Compound & Symmetry & Method & V/N [Å3/atom] & observed \\
\hline
La1 Mg3 N3 & #7 & DFT (r2SCAN) & 14.0 & - \\
Ga2 N1 & #20 & DFT (r2SCAN) & 14.1 & - \\
Hg1 Na1 Ti1 & #11 & DFT (r2SCAN) & 22.4 & - \\
Mn3 Ru1 Si1 & #19 & DFT (r2SCAN) & 13.8 & - \\
Mo2 O5 Sr2 & #12 & DFT (r2SCAN) & 13.5 & - \\
Ba2 Hf1 O1 S3 & #12 & DFT (r2SCAN) & 24.5 & - \\
C3 Se1 Y2 & #12 & DFT (r2SCAN) & 18.1 & - \\
Hf6 N1 & #148 & DFT (r2SCAN) & 19.6 & - \\
As8 Be7 Mg5 & #11 & r2SCAN+rVV10 & 16.5 & - \\
Mn1 O5 Pb1 Zr1 & #156 & r2SCAN+U+rVV10 & 11.9 & - \\
strontium disulfide (SrS2) & #140 & DFT (r2SCAN) & 24.0 & - \\
zirconyl carbonate (ZrO(CO3)) & #11 & r2SCAN+rVV10 & 12.0 & - \\
FeSb2O4 & P42/mbc & r2SCAN+U+rVV10 & 15.6 & volume 15.60 Å³/atom (diffraction) \\
zinc thiogallate (ZnGa2S4) & #122 & DFT (r2SCAN) & 20.6 & - \\
Cs1 In1 Pt2 & #15 & DFT (r2SCAN) & 25.8 & - \\
Li1 O2 V1 & #141 & r2SCAN+U & 8.9 & - \\